We ran r2SCAN meta-GGA on HfIn5 in Cmmm and found that its electronic density of states near the Fermi level (within about 0.2 eV) is 0.490 states/eV per atom.
When NbNiCuAl in F-43m is calculated with r2SCAN-L, the electronic density of states near the Fermi level (within about 0.2 eV) is 0.570 states/eV per atom and the average vF is 3.714 10⁵ m/s.
When Cu3Au-type Pt3Ge is calculated with OFR2, the electronic density of states near the Fermi level (within about 0.2 eV) is 0.376 states/eV per atom and the average vF is 3.275 10⁵ m/s.
We ran HSE06 hybrid DFT on ditungsten boride (W2B) in I4/mcm and found that its electronic density of states near the Fermi level (within about 0.2 eV) is 0.432 states/eV per atom.
We ran TPSS on NiAs-type palladium monotelluride (biaxially strained by -0.5% in the (0001) plane) and found that its electronic density of states near the Fermi level (within about 0.2 eV) is 0.517 states/eV per atom, its average vF is 5.790 10⁵ m/s, its strain energy is 0.584 meV atom⁻¹ and its mean in-plane stress (negative in compression) is -0.810 GPa.
When NiAs-type scandium monotelluride in P63/mmc (biaxially strained by +1% in the (11-20) plane) is calculated with DFT (PBEsol), the electronic density of states near the Fermi level (within about 0.2 eV) is 0.821 states/eV per atom, the average vF is 3.089 10⁵ m/s, the strain energy is 1.992 meV atom⁻¹ and the mean in-plane stress (negative in compression) is 1.207 GPa.
We ran r2SCAN+rVV10 on MgLuNi2P2 in P-3m1 and found that its electronic density of states near the Fermi level (within about 0.2 eV) is 0.373 states/eV per atom.
When V4Cr in R-3m (at 12 GPa) is calculated with r2SCAN meta-GGA, the electronic density of states near the Fermi level (within about 0.2 eV) is 1.252 states/eV per atom.
We ran r2SCAN meta-GGA on LaAuZnGa2 in I-4m2 and found that its electronic density of states near the Fermi level (within about 0.2 eV) is 0.346 states/eV per atom, its direction-averaged Drude plasma frequency is 5.511 eV, its bare in-plane plasma frequency ωp,ab is 5.245 eV, its unscreened plasma frequency along c is 6.008 eV, its ρ × λ (directional average) is 14.12 10⁻¹⁶ Ω m² and its ρ0λ within the basal plane is 15.69 10⁻¹⁶ Ω m².
We ran PBEsol+SOC on CeAg2Ga in Fm-3m and found that its electronic density of states near the Fermi level (within about 0.2 eV) is 1.746 states/eV per atom, its largest single-site spin moment (m_max) is 0.458 μ_B and its largest magnitude of the atomic orbital moment μL is 0.430 μ_B.
We ran r2SCAN+SOC on Hf2TiN in Cmmm and found that its electronic density of states near the Fermi level (within about 0.2 eV) is 0.583 states/eV per atom and its average vF is 3.139 10⁵ m/s.
When Ba2InAl3 in Cm is calculated with rev-vdW-DF2, the electronic density of states near the Fermi level (within about 0.2 eV) is 0.161 states/eV per atom.
We ran DFT (PBEsol) on A15 niobium-germanium (uniaxially strained by +3% along [001]) and found that its electronic density of states near the Fermi level (within about 0.2 eV) is 1.159 states/eV per atom and its uniaxial stress (+ tensile, − compressive) is 5.472 GPa.
We ran BEEF-vdW on CaAg2 in Imma (biaxially strained by -1.5% in the (010) plane) and found that its electronic density of states near the Fermi level (within about 0.2 eV) is 0.396 states/eV per atom, its strain energy is 3.512 meV atom⁻¹ and its mean in-plane stress (negative in compression) is -1.544 GPa.
We ran r2SCAN meta-GGA on HfAu2 in I4/mmm and found that its electronic density of states near the Fermi level (within about 0.2 eV) is 0.488 states/eV per atom and its average vF is 3.249 10⁵ m/s.
We ran DFT (PBEsol) on Mo2SnC in P-6m2 and found that its electronic density of states near the Fermi level (within about 0.2 eV) is 0.767 states/eV per atom, its average vF is 4.321 10⁵ m/s, its G_Hill is 101.5 GPa, its E_VRH is 262.3 GPa, its elastic stiffness constant C11 is 322.9 GPa and its elastic stiffness constant C12 is 152.3 GPa.
When Zr4SbC2As in P-6m2 is calculated with AM05 (remark: doubtful: the average over energy may be far from the value at the Fermi level itself, and can even change the other way), the electronic density of states near the Fermi level (within about 0.2 eV) is 0.468 states/eV per atom.
We ran DFT-LDA on Y3Al4Ge2 in P-62m and found that its electronic density of states near the Fermi level (within about 0.2 eV) is 0.449 states/eV per atom.
We ran DFT-LDA on Si3Te4 in R-3m (lattice fixed to that of Ge3Te4) (remark: doubtful) and found that its electronic density of states near the Fermi level (within about 0.2 eV) is 0.481 states/eV per atom.
When TiPd5Si4 in P4/mmm is calculated with BEEF-vdW, the electronic density of states near the Fermi level (within about 0.2 eV) is 0.583 states/eV per atom, the spin polarization P close to the Fermi level is 5.58 % and the largest single-site spin moment (m_max) is 0.645 μ_B.
We ran DFT (PBEsol) on MoSi2-type Ti2Zn and found that its electronic density of states near the Fermi level (within about 0.2 eV) is 1.006 states/eV per atom and its average vF is 2.740 10⁵ m/s.
We ran HISS on MnGaSi in I4/mmm (-1% biaxial strain in the (001) plane) and found that its electronic density of states near the Fermi level (within about 0.2 eV) is 0.166 states/eV per atom, its strain energy is 3.188 meV atom⁻¹ and its mean in-plane stress (negative in compression) is -3.982 GPa.
We ran r2SCAN meta-GGA on HfIrCu in Cmcm (biaxially strained by -1.6% in the (010) plane) and found that its electronic density of states near the Fermi level (within about 0.2 eV) is 0.539 states/eV per atom, its strain energy is 7.439 meV atom⁻¹ and its mean in-plane stress (negative in compression) is -4.739 GPa.
In the lab, Co4N (Pm-3m) shows an ordered moment of 1.43 μB (film, for Co, 300 K, XMCD). We ran TASK on Co4N in Pm-3m (+3% biaxial strain in the (111) plane, other dimensions held) and found that its electronic density of states near the Fermi level (within about 0.2 eV) is 0.933 states/eV per atom, its spin polarization P close to the Fermi level is -89.81 % and its largest single-site spin moment (m_max) is 2.110 μ_B.
We ran HSEsol on ZrZn3 in Pm-3m and found that its electronic density of states near the Fermi level (within about 0.2 eV) is 0.535 states/eV per atom and its average vF is 5.362 10⁵ m/s.
When CoAu2AgIn in P3m1 is calculated with DFT-LDA, the electronic density of states near the Fermi level (within about 0.2 eV) is 0.992 states/eV per atom, the spin polarization P close to the Fermi level is -56.42 % and the largest single-site spin moment (m_max) is 1.331 μ_B.
We ran DFT (PBEsol) on half-Heusler MgPtSb in F-43m (-1% biaxial strain in the (110) plane) and found that its electronic density of states near the Fermi level (within about 0.2 eV) is 0.405 states/eV per atom, its average vF is 8.041 10⁵ m/s, its strain energy is 2.021 meV atom⁻¹ and its mean in-plane stress (negative in compression) is -1.649 GPa.
We ran r2SCAN meta-GGA on Ba2ZnCu in P4/mmm and found that its electronic density of states near the Fermi level (within about 0.2 eV) is 1.090 states/eV per atom, its direction-averaged Drude plasma frequency is 4.585 eV, its bare in-plane plasma frequency ωp,ab is 4.561 eV, its unscreened plasma frequency along c is 4.635 eV, its ρ × λ (directional average) is 11.62 10⁻¹⁶ Ω m² and its ρ0λ within the basal plane is 11.45 10⁻¹⁶ Ω m².
When Pd2AgZn in Fm-3m (at p = 4 GPa) is calculated with MS2, the electronic density of states near the Fermi level (within about 0.2 eV) is 0.172 states/eV per atom and the average vF is 10.12 10⁵ m/s.
We ran r2SCAN meta-GGA on CoCu2In2 in P3m1 (lattice fixed to that of CoAu2In2) and found that its electronic density of states near the Fermi level (within about 0.2 eV) is 0.417 states/eV per atom, its spin polarization P close to the Fermi level is -32.97 % and its largest single-site spin moment (m_max) is 1.944 μ_B.
When Al2Cu in C2/c is calculated with rev-vdW-DF2, the electronic density of states near the Fermi level (within about 0.2 eV) is 0.331 states/eV per atom.
When Ti2VGe6 in C222 is calculated with DFT (PBEsol), the electronic density of states near the Fermi level (within about 0.2 eV) is 0.396 states/eV per atom, the G_Hill is 106.0 GPa, the E_VRH is 252.0 GPa, the isotropic Poisson ratio (VRH) is 0.189, the isotropic aggregate VP is 6.215 km s⁻¹ and the polycrystalline shear wave velocity is 3.850 km s⁻¹.